Compound & Symmetry & System & Theory & Computed band gap [eV] & observed \\
\hline
In3Ga4P6As & R3m & - & RS-DDH & 1.34 & - \\
tetragonal Al3 La1 Si1 & I4mm & keeping the LaGaAl₃ lattice & DFT-HSE06 & 0.00 & - \\
orthorhombic La1 Ni1 Ru1 & Imma & - & r2SCAN+SOC & 0.00 & - \\
orthorhombic Ge3 Pd3 Ta1 Ti2 & Amm2 & - & LDA (VWN) & 0.00 & - \\
orthorhombic Pb2 S3 Sr1 & Immm & keeping the Ba₂SrS₃ lattice & SOGGA11 & 1.72 & - \\
ZnV2O6 & Amm2 & +1% biaxial strain in the (001) plane & DFT-HSE06 & 3.35 & unstrained ZnV2O6 (C2/m): band gap 2.09 eV (powder, diffuse reflectance) \\
trigonal Al2 Lu1 Mg1 Pt2 & P3̄m1 & keeping the MgLaPt₂Al₂ lattice & DFT (LDA) & 0.00 & - \\
tetragonal Fe3 Mo1 Si2 & P4/mmm & uniaxial strain ∥ [001]: -0.8% & DFT (LDA) & 0.00 & - \\
hexagonal At3 Ca1 Na1 & P6₃/mmc & at p = 3 GPa & HSEsol & 2.23 & - \\
orthorhombic Ca2 Ni2 Zn1 & Immm & -0.8% (100) biaxial strain & DFT-HSE06 & 0.00 & - \\
hexagonal Cu2 Li2 Se1 Te1 & P6̄m2 & - & OFR2 & 0.00 & - \\
Ba2MgN6C6O6 & R-3 & - & DFT-HSE06 & 5.75 & - \\